Relaxed structures from a DFT study of N on O's site in HfSiO4 (I41/amd)

They can include metastable forms and reference structures, such as a clean host or a free molecule. Learned potentials proposed many of the starting structures, and made any amorphous part.

A periodic cell (Hf42NO167Si42, atomic moments summing to 0.7 μB), relaxed in r2SCAN:
252
Lattice="-13.1625 0 5.9708 -6.5812 -13.1625 0 3.2906 3.2906 14.927" pbc="T T T"
O -4.505 -8.217 0.337
Si -3.29 -4.935 0.746
N -6.582 -12.739 1.159
O -6.581 -10.24 1.181
O -9.863 -12.729 1.833
O -3.288 -6.15 1.828
O -3.289 -3.718 1.825
Si -6.581 -4.923 2.242
Hf -3.287 -1.644 2.24
Si -6.582 -11.441 2.272
O -1.22 -1.671 2.65
O -7.801 -8.204 2.661
O -5.362 -8.204 2.661
O -5.363 -1.641 2.653
O -11.949 -11.515 3.322
O -7.805 -11.462 3.34
O -7.797 -4.928 3.32
O -5.365 -4.928 3.321
Hf -9.877 -11.511 3.739
Si -6.582 -8.211 3.737
Hf -9.872 -4.934 3.731
Hf -3.291 -4.933 3.733
Si -6.58 -1.643 3.731
O -9.877 -9.438 4.148
O -9.875 -7.006 4.148
O -3.288 -7.005 4.149
O -9.871 -2.861 4.144
O -3.293 -2.859 4.146
O -3.286 -0.426 4.147
O -13.165 -9.449 4.811
O -6.582 -9.427 4.819
O -13.164 -7.02 4.811
O -6.582 -6.999 4.819
O -6.581 -2.858 4.813
O -6.582 -0.428 4.812
O -0.001 -0.421 4.799
Hf -13.167 -11.52 5.227
Hf -6.583 -11.509 5.237
Si -9.874 -8.222 5.227
Hf -13.163 -4.955 5.22
Hf -6.581 -4.93 5.228
Si -9.87 -1.644 5.221
Si -3.29 -1.643 5.226
O -15.243 -11.518 5.639
O -11.091 -11.515 5.641
O -8.659 -11.515 5.646
O -11.089 -4.939 5.637
O -8.656 -4.934 5.639
O -4.506 -4.933 5.64
O -2.074 -4.933 5.639
O -17.679 -11.522 5.653
O -15.237 -8.228 6.305
O -11.09 -8.227 6.307
O -8.658 -8.222 6.307
O -4.506 -8.223 6.307
O -11.089 -1.646 6.298
O -8.656 -1.643 6.304
O -4.507 -1.643 6.305
O -2.074 -1.643 6.305
Si -16.454 -11.514 6.724
Si -9.876 -11.516 6.722
Hf -13.165 -8.236 6.719
Hf -6.582 -8.22 6.719
Si -9.873 -4.937 6.717
Si -3.29 -4.934 6.719
Hf -13.162 -1.697 6.692
Hf -6.582 -1.644 6.718
O -13.164 -10.305 7.133
O -6.584 -10.298 7.131
O -13.163 -6.173 7.133
O -6.581 -6.148 7.134
O -13.163 -3.753 7.126
O -6.581 -3.717 7.133
O -6.584 0.428 7.133
O -0.001 0.43 7.128
O -16.45 -10.297 7.801
O -9.875 -10.3 7.801
O -9.873 -6.152 7.798
O -3.29 -6.15 7.798
O -9.873 -3.72 7.797
O -3.29 -3.718 7.798
O -9.88 0.433 7.804
O -3.295 0.43 7.8
Si -13.163 -11.52 8.213
Hf -16.454 -8.223 8.213
Hf -9.873 -8.226 8.212
Hf -3.29 -8.226 8.21
Si -13.163 -4.959 8.213
Si -6.581 -4.933 8.213
Hf -9.875 -1.645 8.211
Hf -3.291 -1.644 8.211
Si -0.002 1.646 8.209
O -14.379 -8.229 8.626
O -11.946 -8.23 8.626
O -7.799 -8.224 8.623
O -5.365 -8.224 8.623
O -11.941 -1.671 8.621
O -7.798 -1.645 8.624
O -5.365 -1.645 8.623
O -1.216 -1.645 8.621
O -18.522 -11.463 9.311
O -14.378 -11.517 9.293
O -11.947 -11.517 9.292
O -14.378 -4.945 9.292
O -11.947 -4.946 9.291
O -7.797 -4.934 9.291
O -5.365 -4.934 9.292
O -1.217 1.644 9.288
O 1.215 1.645 9.285
Hf -16.45 -11.512 9.711
Si -13.163 -8.228 9.705
Si -6.582 -8.225 9.701
Hf -9.871 -4.936 9.703
Hf -3.29 -4.935 9.704
Si -13.162 -1.645 9.694
Si -6.582 -1.645 9.703
Si 0 -1.647 9.7
Hf -3.291 1.646 9.704
O -16.449 -9.438 10.12
O -9.871 -9.442 10.117
O -9.871 -7.009 10.117
O -3.29 -7.011 10.114
O -9.868 -2.861 10.117
O -3.29 -2.859 10.116
O -9.875 -0.427 10.118
O -3.29 -0.428 10.116
O -13.162 -9.443 10.785
O -6.584 -9.442 10.78
O -13.162 -7.011 10.785
O -6.583 -7.01 10.783
O -13.162 -2.857 10.785
O -6.581 -2.861 10.783
O -6.581 -0.429 10.783
O -0.001 -0.431 10.78
Si -16.452 -8.222 11.199
Si -9.871 -8.225 11.196
Si -3.291 -8.229 11.193
Hf -13.162 -4.933 11.196
Hf -6.58 -4.934 11.197
Si -9.872 -1.645 11.196
Si -3.29 -1.643 11.195
Hf -6.579 1.646 11.197
Hf 0.002 1.643 11.191
O -17.668 -11.517 11.616
O -15.236 -11.516 11.611
O -11.087 -4.935 11.608
O -8.654 -4.937 11.609
O -4.506 -4.932 11.607
O -2.075 -4.932 11.607
O -4.505 1.647 11.608
O -2.073 1.647 11.606
O 2.075 1.628 11.593
O -15.236 -8.223 12.278
O -11.086 -8.224 12.277
O -8.655 -8.224 12.275
O -4.51 -8.226 12.268
O -11.089 -1.644 12.275
O -8.656 -1.645 12.276
O -4.507 -1.641 12.274
O -2.074 -1.641 12.274
Hf -13.162 -8.225 12.688
Hf -6.581 -8.228 12.687
Si -9.871 -4.936 12.687
Si -3.29 -4.931 12.689
Hf -13.163 -1.644 12.684
Hf -6.581 -1.645 12.687
Hf 0 -1.646 12.686
Si -9.87 1.645 12.691
Si -3.288 1.649 12.687
O -13.159 -10.3 13.1
O -6.58 -10.301 13.096
O -13.162 -6.15 13.101
O -6.576 -6.154 13.105
O -13.162 -3.718 13.102
O -6.581 -3.72 13.1
O -6.579 0.43 13.099
O 0.001 0.429 13.098
O -16.451 -10.3 13.769
O -9.87 -10.297 13.767
O -9.872 -6.151 13.768
O -3.29 -6.141 13.771
O -9.872 -3.72 13.767
O -3.289 -3.708 13.763
O -9.868 0.428 13.769
O -3.288 0.433 13.766
Hf -9.869 -8.224 14.182
Hf -3.291 -8.227 14.175
Si -13.162 -4.935 14.181
Si -6.581 -4.935 14.182
Hf -9.872 -1.647 14.18
Hf -3.289 -1.638 14.18
Si -6.578 1.646 14.179
Si -0.001 1.646 14.176
O -14.377 -8.225 14.593
O -11.944 -8.224 14.593
O -7.792 -8.226 14.594
O -5.356 -8.232 14.608
O -11.947 -1.646 14.592
O -7.796 -1.646 14.592
O -5.364 -1.643 14.592
O -1.215 -1.643 14.593
O -14.378 -4.935 15.261
O -11.947 -4.936 15.261
O -7.798 -4.934 15.26
O -5.367 -4.927 15.263
O -7.795 1.645 15.256
O -5.362 1.646 15.259
O -1.214 1.65 15.259
O 1.218 1.645 15.253
Si -13.161 -8.226 15.672
Si -6.581 -8.223 15.679
Hf -9.871 -4.937 15.672
Hf -3.29 -4.913 15.671
Si -6.58 -1.645 15.672
Hf -9.87 1.641 15.668
Hf -3.288 1.651 15.673
O -16.452 -9.445 16.084
O -9.871 -9.439 16.086
O -9.872 -7.01 16.087
O -9.872 -2.866 16.083
O -3.29 -2.845 16.087
O -9.872 -0.436 16.083
O -3.289 -0.418 16.087
O -13.161 -9.442 16.751
O -13.161 -7.011 16.753
O -6.586 -7.006 16.756
O -13.164 -2.863 16.751
O -6.582 -2.859 16.753
O -6.58 -0.429 16.751
Si -9.873 -8.225 17.167
Hf -13.164 -4.936 17.167
Hf -6.58 -4.932 17.168
Si -9.872 -1.651 17.164
Hf -6.58 1.644 17.162
O -11.089 -4.941 17.579
O -8.657 -4.938 17.579
O -8.654 1.627 17.564
O -4.505 1.648 17.578
O -15.233 -8.227 18.239
O -11.091 -8.226 18.246
O -11.089 -1.657 18.242
O -8.655 -1.656 18.243
Si -9.871 1.631 18.642
Hf -13.164 -8.229 18.658
Si -9.873 -4.943 18.657
O -13.168 -6.155 19.076
O -13.163 -3.721 19.071
O -6.582 2.862 19.068
O -9.871 0.409 19.72
O -9.872 2.849 19.705
Si -13.163 -4.936 20.153
O -11.946 -1.649 20.563

A periodic cell (Hf42NO167Si42, charge +2, atomic moments summing to 0.7 μB), relaxed in r2SCAN with forces of up to 0.12 eV/Å left:
252
Lattice="-13.1625 0 5.9708 -6.5812 -13.1625 0 3.2906 3.2906 14.927" pbc="T T T"
O -4.51 -8.232 0.32
Si -3.291 -4.948 0.745
O -6.495 -10.29 1.12
N -7.203 -12.661 1.181
O -3.293 -6.163 1.824
O -3.293 -3.736 1.831
O -9.983 -12.782 1.959
Si -6.581 -4.918 2.248
Si -6.665 -11.351 2.317
Hf -3.324 -1.697 2.274
O -7.786 -8.241 2.646
O -5.364 -8.218 2.646
O -5.376 -1.658 2.662
O -1.234 -1.621 2.651
O -11.941 -11.483 3.348
O -7.8 -4.925 3.321
O -5.365 -4.928 3.325
O -7.843 -11.371 3.403
Si -6.574 -8.216 3.735
Hf -3.294 -4.953 3.74
Hf -9.872 -4.93 3.735
Si -6.593 -1.639 3.74
Hf -9.908 -11.523 3.829
O -9.896 -9.437 4.15
O -9.872 -7.007 4.138
O -3.292 -7.02 4.141
O -9.879 -2.852 4.144
O -3.292 -2.87 4.155
O -3.288 -0.437 4.201
O -13.163 -9.447 4.814
O -6.556 -9.44 4.811
O -13.162 -7.016 4.802
O -6.587 -7.002 4.811
O -6.595 -2.854 4.818
O -6.58 -0.418 4.814
O -0.03 -0.405 4.817
Hf -13.159 -11.514 5.242
Si -9.882 -8.217 5.224
Hf -13.165 -4.959 5.209
Hf -6.586 -4.925 5.229
Si -9.878 -1.635 5.223
Hf -6.589 -11.512 5.279
Si -3.292 -1.665 5.254
O -17.649 -11.562 5.646
O -15.227 -11.512 5.619
O -11.099 -4.932 5.638
O -8.663 -4.931 5.637
O -4.508 -4.94 5.64
O -2.072 -4.938 5.638
O -11.092 -11.514 5.674
O -8.666 -11.519 5.686
O -15.238 -8.236 6.301
O -11.094 -8.22 6.309
O -8.661 -8.228 6.295
O -4.51 -8.228 6.301
O -4.513 -1.663 6.324
O -2.073 -1.667 6.327
O -11.104 -1.622 6.299
O -8.667 -1.638 6.308
Si -16.414 -11.522 6.723
Hf -13.167 -8.232 6.718
Hf -6.589 -8.215 6.702
Si -9.88 -4.931 6.716
Si -3.289 -4.939 6.718
Hf -13.182 -1.736 6.694
Hf -6.585 -1.645 6.725
Si -9.879 -11.519 6.763
O -13.168 -10.304 7.137
O -6.582 -10.301 7.14
O -13.168 -6.161 7.124
O -6.586 -6.15 7.128
O -13.176 -3.736 7.135
O -6.586 -3.716 7.129
O -6.587 0.431 7.137
O 0.003 0.432 7.144
O -16.456 -10.303 7.788
O -9.882 -10.297 7.824
O -3.287 -6.155 7.799
O -9.876 -6.145 7.799
O -9.891 -3.711 7.793
O -3.29 -3.727 7.805
O -9.856 0.426 7.791
O -3.302 0.423 7.825
Si -13.165 -11.518 8.221
Hf -16.446 -8.226 8.205
Hf -9.887 -8.219 8.206
Hf -3.296 -8.225 8.199
Si -13.169 -4.96 8.216
Si -6.586 -4.932 8.207
Hf -9.87 -1.647 8.208
Hf -3.294 -1.65 8.226
Si -0.002 1.646 8.227
O -14.383 -8.231 8.623
O -11.952 -8.225 8.625
O -7.813 -8.226 8.596
O -5.368 -8.225 8.598
O -11.988 -1.554 8.579
O -7.805 -1.644 8.627
O -5.371 -1.644 8.631
O -1.213 -1.647 8.63
O -18.557 -11.578 9.237
O -14.387 -11.518 9.294
O -11.953 -11.516 9.304
O -14.385 -4.944 9.292
O -11.95 -4.939 9.289
O -7.801 -4.926 9.288
O -5.37 -4.933 9.289
O -1.218 1.643 9.303
O 1.216 1.645 9.305
Hf -16.446 -11.523 9.7
Si -13.169 -8.227 9.703
Si -6.593 -8.225 9.652
Hf -9.874 -4.931 9.7
Hf -3.288 -4.922 9.692
Si -13.172 -1.614 9.704
Si -6.587 -1.639 9.708
Si 0.005 -1.649 9.704
Hf -3.296 1.646 9.722
O -16.467 -9.452 10.108
O -9.877 -9.437 10.127
O -9.877 -7.004 10.12
O -3.338 -6.999 10.123
O -9.895 -2.855 10.107
O -3.291 -2.856 10.119
O -9.884 -0.428 10.111
O -3.29 -0.424 10.129
O -6.596 -9.437 10.746
O -6.6 -7.016 10.745
O -13.167 -9.441 10.787
O -13.167 -7.009 10.783
O -6.587 -2.857 10.788
O -13.153 -2.847 10.761
O -6.588 -0.427 10.791
O 0.008 -0.434 10.788
Si -16.46 -8.236 11.19
Si -9.906 -8.219 11.193
Si -3.331 -8.215 11.186
Hf -13.16 -4.932 11.194
Hf -6.576 -4.915 11.184
Si -9.88 -1.643 11.195
Si -3.292 -1.641 11.202
Hf -6.582 1.644 11.204
Hf 0.009 1.622 11.197
O -17.674 -11.514 11.597
O -15.244 -11.516 11.606
O -11.082 -4.936 11.609
O -8.644 -4.943 11.609
O -4.506 -4.912 11.598
O -2.067 -4.924 11.6
O -4.503 1.657 11.62
O -2.064 1.666 11.619
O 2.083 1.668 11.626
O -15.246 -8.234 12.273
O -11.1 -8.219 12.291
O -8.685 -8.222 12.29
O -11.095 -1.64 12.275
O -8.66 -1.649 12.272
O -4.508 -1.643 12.282
O -2.074 -1.641 12.28
O -4.51 -8.213 12.351
Hf -6.657 -8.238 12.54
Si -16.458 -11.516 12.687
Hf -13.179 -8.225 12.677
Si -9.863 -4.937 12.685
Si -3.287 -4.89 12.665
Hf -13.165 -1.649 12.697
Hf -6.583 -1.649 12.694
Hf -0.001 -1.65 12.693
Si -3.284 1.662 12.693
O -13.164 -10.296 13.105
O -6.533 -10.286 13.088
O -13.158 -6.156 13.099
O -6.515 -6.198 13.094
O -13.157 -3.722 13.094
O -6.577 -3.746 13.099
O -6.583 0.429 13.105
O -0.009 0.435 13.096
O -3.289 -6.129 13.732
O -16.46 -10.301 13.772
O -9.852 -10.278 13.771
O -9.844 -6.163 13.761
O -9.862 -3.726 13.771
O -3.286 -3.703 13.772
O -9.878 0.431 13.768
O -3.287 0.447 13.774
Hf -3.113 -8.132 14.046
Hf -9.902 -8.221 14.191
Si -6.562 -4.97 14.171
Si -13.155 -4.938 14.176
Hf -9.87 -1.644 14.176
Hf -3.291 -1.621 14.177
Si -6.581 1.648 14.182
Si -0.004 1.653 14.174
O -7.435 -8.254 14.531
O -14.379 -8.224 14.595
O -11.928 -8.227 14.599
O -7.796 -1.651 14.591
O -11.943 -1.649 14.594
O -5.362 -1.647 14.595
O -1.217 -1.647 14.594
O -4.892 -8.771 15.249
O -7.775 -4.97 15.257
O -5.342 -4.97 15.252
O -14.369 -4.939 15.26
O -11.934 -4.943 15.253
O -7.795 1.65 15.266
O 1.206 1.622 15.262
O -5.361 1.656 15.259
O -1.217 1.661 15.259
Si -13.16 -8.225 15.666
Hf -9.857 -4.922 15.666
Hf -3.276 -4.875 15.673
Si -6.58 -1.65 15.672
Hf -9.868 1.641 15.678
Hf -3.289 1.645 15.676
Si -6.506 -8.32 15.824
O -16.491 -9.439 16.101
O -9.797 -9.424 16.072
O -9.802 -7.02 16.059
O -9.864 -2.859 16.086
O -3.29 -2.844 16.092
O -9.872 -0.424 16.087
O -3.289 -0.418 16.088
O -13.154 -9.439 16.749
O -13.145 -7.011 16.747
O -6.574 -2.87 16.749
O -6.498 -7.032 16.767
O -13.155 -2.863 16.756
O -6.582 -0.433 16.753
Si -9.832 -8.216 17.164
Hf -13.153 -4.931 17.158
Hf -6.578 -4.93 17.167
Si -9.87 -1.641 17.165
Hf -6.579 1.638 17.164
O -11.078 -4.956 17.569
O -8.649 -4.945 17.572
O -8.649 1.664 17.585
O -4.509 1.668 17.576
O -15.228 -8.191 18.203
O -11.068 -8.224 18.218
O -11.086 -1.643 18.247
O -8.656 -1.641 18.247
Hf -13.097 -8.232 18.618
Si -9.866 -4.945 18.654
Si -9.857 1.674 18.67
O -13.171 -6.171 19.073
O -13.154 -3.729 19.066
O -6.579 2.875 19.07
O -9.877 0.444 19.744
O -9.814 2.898 19.761
Si -13.158 -4.944 20.145
O -11.945 -1.647 20.564

A periodic cell (Hf42NO167Si42, charge +4, atomic moments summing to 0.7 μB), relaxed in r2SCAN with forces of up to 0.11 eV/Å left:
252
Lattice="-13.1625 0 5.9708 -6.5812 -13.1625 0 3.2906 3.2906 14.927" pbc="T T T"
O -4.543 -8.162 0.382
Si -3.29 -4.903 0.734
O -6.403 -10.314 1.097
O -9.971 -12.727 1.824
O -3.29 -6.123 1.828
O -3.279 -3.706 1.831
N -7.375 -12.541 2.144
Si -5.29 -10.251 2.241
Si -6.576 -4.924 2.239
Hf -3.346 -1.646 2.236
O -7.78 -8.224 2.584
O -5.368 -8.642 2.739
O -5.379 -1.644 2.659
O -1.191 -1.548 2.653
O -7.777 -11.91 3.059
O -12.02 -11.509 3.335
O -7.79 -4.945 3.317
O -5.354 -4.924 3.309
Hf -10.056 -11.513 3.722
Hf -9.87 -4.939 3.731
Si -6.598 -1.642 3.738
Si -6.698 -8.284 3.77
Hf -3.293 -4.899 3.751
O -9.849 -9.458 4.133
O -9.859 -7.029 4.124
O -3.317 -7.038 4.111
O -3.267 -2.834 4.13
O -3.292 -0.41 4.129
O -9.873 -2.867 4.155
O -13.179 -9.466 4.817
O -6.74 -9.524 4.799
O -13.173 -7.045 4.813
O -6.527 -7.045 4.761
O -6.586 -2.862 4.812
O -6.595 -0.424 4.817
O 0.054 -0.379 4.797
Si -9.855 -8.235 5.214
Hf -13.16 -4.988 5.198
Hf -6.584 -4.927 5.212
Si -9.867 -1.65 5.228
Si -3.275 -1.624 5.223
Hf -13.196 -11.53 5.255
Hf -6.494 -11.533 5.358
O -8.627 -11.537 5.527
O -17.758 -11.697 5.649
O -11.086 -11.513 5.63
O -11.097 -4.955 5.639
O -8.657 -4.958 5.626
O -4.506 -4.926 5.616
O -2.08 -4.932 5.617
O -15.28 -11.48 5.68
O -15.265 -8.263 6.329
O -4.522 -8.304 6.251
O -11.075 -8.248 6.286
O -8.636 -8.212 6.289
O -11.091 -1.639 6.312
O -8.661 -1.64 6.321
O -4.496 -1.635 6.292
O -2.048 -1.627 6.286
Si -16.515 -11.649 6.676
Si -9.816 -11.522 6.67
Hf -13.12 -8.254 6.694
Hf -6.578 -8.221 6.748
Si -9.872 -4.959 6.709
Si -3.293 -4.932 6.703
Hf -13.15 -1.83 6.726
Hf -6.568 -1.657 6.72
O -13.165 -10.311 7.132
O -13.169 -6.195 7.123
O -6.578 -6.161 7.1
O -13.171 -3.776 7.143
O -6.591 -3.728 7.112
O -6.591 0.427 7.13
O -6.535 -10.321 7.152
O 0.036 0.428 7.157
O -16.853 -10.305 7.685
O -9.809 -10.306 7.751
O -9.871 -6.172 7.79
O -3.304 -6.159 7.764
O -9.881 -3.735 7.784
O -3.286 -3.714 7.779
O -3.239 0.432 7.758
O -9.856 0.438 7.864
Si -13.14 -11.526 8.214
Hf -9.852 -8.239 8.203
Hf -3.282 -8.226 8.192
Hf -16.306 -8.092 8.206
Si -13.164 -5.006 8.223
Si -6.589 -4.945 8.19
Hf -9.838 -1.698 8.214
Hf -3.281 -1.637 8.202
Si 0.039 1.636 8.257
O -11.927 -8.255 8.608
O -14.34 -8.238 8.616
O -7.78 -8.24 8.611
O -5.358 -8.229 8.607
O -11.953 -1.612 8.582
O -7.792 -1.648 8.628
O -5.36 -1.636 8.61
O -1.204 -1.647 8.623
O -14.378 -11.491 9.275
O -11.925 -11.527 9.284
O -14.388 -4.968 9.284
O -11.947 -4.965 9.286
O -7.805 -4.949 9.271
O -5.373 -4.94 9.263
O -1.188 1.642 9.306
O 1.25 1.639 9.332
O -18.451 -11.333 9.381
Si -13.116 -8.246 9.711
Si -6.569 -8.232 9.699
Hf -9.87 -4.97 9.699
Hf -3.305 -4.915 9.664
Si -13.119 -1.619 9.72
Si -6.567 -1.642 9.703
Si 0.005 -1.646 9.716
Hf -3.257 1.644 9.682
Hf -16.334 -11.628 9.859
O -16.371 -9.475 10.059
O -9.864 -9.455 10.098
O -9.872 -7.03 10.108
O -3.305 -6.988 10.09
O -9.885 -2.889 10.105
O -3.292 -2.846 10.103
O -3.279 -0.416 10.097
O -9.874 -0.476 10.152
O -13.148 -9.463 10.782
O -6.569 -9.443 10.787
O -13.152 -7.021 10.772
O -6.582 -7.014 10.772
O -6.575 -2.858 10.777
O -13.154 -2.849 10.762
O -6.582 -0.419 10.778
O 0.015 -0.429 10.798
Si -16.445 -8.269 11.168
Si -9.879 -8.245 11.187
Si -3.313 -8.202 11.155
Hf -13.157 -4.948 11.195
Hf -6.599 -4.932 11.166
Si -9.871 -1.707 11.222
Si -3.289 -1.628 11.182
Hf -6.511 1.637 11.223
Hf 0.019 1.643 11.227
O -11.094 -4.945 11.602
O -8.665 -4.948 11.599
O -4.529 -4.907 11.569
O -2.086 -4.903 11.587
O -4.476 1.655 11.607
O -2.047 1.658 11.612
O -15.193 -11.562 11.651
O -17.604 -11.546 11.672
O 2.09 1.706 11.678
O -15.241 -8.237 12.255
O -11.092 -8.243 12.271
O -8.662 -8.239 12.267
O -4.515 -8.202 12.266
O -11.091 -1.672 12.29
O -8.653 -1.676 12.288
O -4.505 -1.617 12.266
O -2.077 -1.628 12.273
Si -3.316 -4.878 12.627
Hf -13.16 -8.232 12.69
Hf -6.621 -8.226 12.663
Si -9.88 -4.946 12.684
Hf -13.153 -1.673 12.722
Hf -6.579 -1.65 12.689
Hf -0.001 -1.646 12.688
Si -3.262 1.668 12.687
Si -9.81 1.621 12.763
O -13.158 -10.309 13.111
O -6.569 -10.284 13.131
O -13.172 -6.157 13.087
O -6.589 -6.165 13.086
O -13.168 -3.728 13.089
O -6.607 -3.725 13.089
O -6.56 0.424 13.114
O 0.022 0.433 13.119
O -3.321 -6.092 13.722
O -3.333 -3.682 13.738
O -16.41 -10.308 13.8
O -9.856 -10.289 13.777
O -9.882 -6.16 13.765
O -9.877 -3.733 13.77
O -9.837 0.407 13.821
O -3.281 0.452 13.767
Hf -3.317 -8.135 14.051
Hf -9.882 -8.223 14.176
Si -13.175 -4.945 14.173
Si -6.634 -4.945 14.153
Hf -9.861 -1.664 14.208
Hf -3.291 -1.584 14.156
Si -6.577 1.64 14.197
Si 0.013 1.651 14.197
O -14.385 -8.222 14.585
O -11.953 -8.224 14.594
O -7.779 -8.191 14.576
O -11.94 -1.653 14.607
O -5.35 -1.656 14.599
O -7.789 -1.648 14.599
O -1.22 -1.634 14.594
O -5.298 -8.237 14.665
O -14.391 -4.938 15.249
O -5.403 -4.948 15.226
O -7.819 -4.956 15.265
O -11.964 -4.94 15.258
O -7.788 1.637 15.292
O -5.361 1.647 15.273
O -1.21 1.639 15.272
O 1.227 1.651 15.296
Hf -3.394 -4.831 15.537
Si -13.173 -8.223 15.668
Si -6.584 -8.221 15.668
Hf -9.903 -4.94 15.665
Si -6.573 -1.644 15.674
Hf -9.849 1.646 15.733
Hf -3.301 1.655 15.673
O -16.46 -9.43 16.082
O -9.891 -9.442 16.094
O -9.899 -7.011 16.089
O -9.872 -2.871 16.094
O -3.252 -2.88 16.111
O -9.865 -0.423 16.13
O -3.295 -0.431 16.077
O -6.574 -2.871 16.747
O -13.18 -9.435 16.758
O -13.181 -7.011 16.76
O -6.552 -7.028 16.783
O -13.167 -2.863 16.766
O -6.58 -0.436 16.766
Si -9.94 -8.225 17.16
Hf -13.18 -4.93 17.158
Hf -6.628 -4.923 17.157
Si -9.871 -1.658 17.178
Hf -6.578 1.64 17.177
O -11.115 -4.96 17.586
O -8.671 -4.963 17.584
O -4.515 1.646 17.582
O -8.65 1.713 17.651
O -15.271 -8.196 18.231
O -11.132 -8.226 18.264
O -11.083 -1.668 18.265
O -8.655 -1.674 18.26
Hf -13.18 -8.237 18.621
Si -9.895 -4.966 18.653
Si -9.865 1.703 18.735
O -13.247 -6.18 19.118
O -13.174 -3.731 19.087
O -6.558 2.867 19.085
O -9.861 0.432 19.768
O -9.888 2.888 19.904
Si -13.207 -4.94 20.169
O -11.937 -1.646 20.573
